First-principles data

r²SCAN+D3(BJ) gives monoclinic niobium sulfide Nb2S5 (P21/m, #11) a highest phonon frequency at q = 0 for the cell used in the calculation of 541.2 1/cm. SevenNet-l3i5 (machine-learned potential) predicts that tetragonal Ca-Pt-Ni-Ga compound CaPtNiGa2 (I-4m2, #119) (remark: doubtful: it relaxed to a cell whose proportions differ from the given one's by over 8%) has a compression modulus of 81 GPa. HSE12s predicts that triclinic cesium rubidium thallium bromide Cs3RbTlBr5 (P1, #1) has a compression modulus of 11 GPa. hybrid DFT (HSE06) predicts that tetragonal K2RbPS4 (I-42m, #121) has a computed minimum direct energy gap of 3.828 eV and a hole effective mass m_h* harmonically averaged over directions of 1.901 m₀. r²SCAN+rVV10 gives VP (Cmcm) an atomic volume of 12.5 Å³ per atom. When VP (P63/mmc) is measured, the volume is 13.62 Å³/atom (diffraction). DFT (r2SCAN) gives C15b MgYNi4 an E_form of -0.34 eV atom⁻¹. DFT (PBEsol) gives trigonal Cd2Cu4S3Se3 (P3m1, #156) a second-order elastic constant C33 of 125.9 GPa, a second-order elastic constant C44 of 12.55 GPa, a Hill-averaged Poisson ratio of 0.420, a polycrystalline longitudinal sound velocity of 4.025 km/s, a shear sound speed (polycrystalline) of 1.495 km/s and an elastic Debye temperature θ_D of 185.0 K. r²SCAN+D3(BJ)-ATM predicts that tetragonal magnesium yttrium silicide MgY3Si2 (P4/mmm, #123) has an atomic volume of 23.3 Å³ per atom.